DFT results

compound	symmetry	system	experiment	functional	remark	result
AlB2-type zirconium diboride	-	-2.4% uniaxial strain along [1-100]	unstrained ZrB2 (P6/mmm): volume = 10.18 Å³/atom (diffraction)	PBEsol	-	average volume per atom 9.9 Å³/atom
MgNi2Ga	No. 123	-	-	HISS	doubtful: it relaxed to a cell whose proportions differ from the given one's by over 8%	calculated Eg 0.00 eV
AlSiCN	No. 156	-2.4% biaxial strain in the (0001) plane	-	HSE06	-	calculated Eg 4.16 eV
nickel diantimonide (NiSb2)	No. 225	-	-	PBEsol+DMFT	-	maximum PM-phase persistent d-shell moment 0.039 μ_B; max. d-shell μ_inst 0.965 μ_B; quasiparticle mass renormalization 1.153
BaSrBiTaO6	No. 146	-	-	r2SCAN+D3(BJ)-ATM	-	formation energy from the elements -2.79 eV per atom
RuCu8	No. 139	-	-	HSE06	-	density of states within about 0.2 eV of the Fermi energy 0.381 states/eV per atom
ZnSc2SeS3	No. 8	-	-	r2SCAN+D3(BJ)-ATM	doubtful: it includes the strain energy of another functional's geometry	formation energy from the elements -1.59 eV per atom
MoMn2Al	No. 225	-	-	rVV10	-	net spin moment 0.26 μB per atom
NaAuBaTe2	P2/c	-	-	r2SCAN	doubtful	CBM effective mass 0.40 m₀
YIr2GeP	I4mm	-	-	PET-OMat-S (machine-learned potential)	-	K0 157 GPa
LaSc2In3	No. 123	-	-	PET-OMat-S (machine-learned potential)	without LO-TO splitting	maximum zone-center phonon frequency (no LO-TO splitting) 183 cm⁻¹
La2SnGe	No. 6	-	-	HSE06	-	calculated Eg 0.00 eV
AlRuGa	No. 63	-	-	HSE06	without LO-TO splitting	maximum zone-center phonon frequency (no LO-TO splitting) 393 cm⁻¹
BaPbBO3Br	P3	-	-	MACE-MPA-0 (machine-learned potential)	-	average volume per atom 24.9 Å³/atom
Ca3PBrI2	Pm	-	-	rMGGAC	-	calculated Eg^dir 2.976 eV
Hf2N2Se	No. 164	-	-	r2SCAN	-	average volume per atom 15.0 Å³/atom